Calculated properties

15R-SiC, -1.6% uniaxial strain along [1-100] | MEAM (force field) | strain energy Es 2.989 meV/atom | σ (uniaxial, tension positive) -5.744 GPa
SiGeO4 in Cmmm | SevenNet-0 (machine-learned potential) | Voigt–Reuss–Hill shear modulus 153.8 GPa | VRH Young's modulus 382.2 GPa | Poisson's ratio from the Hill-averaged bulk and shear moduli 0.243 | longitudinal sound velocity vl (polycrystalline) 9.381 km s⁻¹ | polycrystalline shear wave velocity 5.469 km s⁻¹ | Debye characteristic temperature from elastic data 872.6 K
HgPbS in P3m1, on the lattice of HgGeS | v2-sregTM | reflectivity R(λ = 589 nm) 39.63 % | refractive index at 589 nm 3.839 | imaginary refractive index (589 nm) 1.422 | refractive index at 193 nm 1.536 | imaginary refractive index (193 nm) 1.907
ZrGa3 intermetallic in I4/mmm | DFT (LDA) | atomic volume 16.4 Å³/atom; vs lab value: volume 17.21 Å³/atom (diffraction)
C4H6I2N2Zn in Cmcm, at 8 GPa | GLLB-SC | conduction-band effective mass 1.09 m0
Hf2CoAl3 intermetallic in Cmmm | DFT-r2SCAN | DOS near EF (about ±0.2 eV) 0.735 states/eV per atom
Co6Zn3Al2Ga intermetallic in Cmmm | DFT-PBEsol | lowest q = 0 optical phonon frequency ν_opt (minus sign if imaginary) 95.19 cm-1
Na2MoF6 in P-31m, +1.5% biaxial strain in the (10-10) plane, other dimensions held | DFT-r2SCAN | largest atomic spin magnetic moment 1.721 μ_B | strain energy Es -19.11 meV/atom | average of the two in-plane principal stresses (tension taken as positive) 1.246 GPa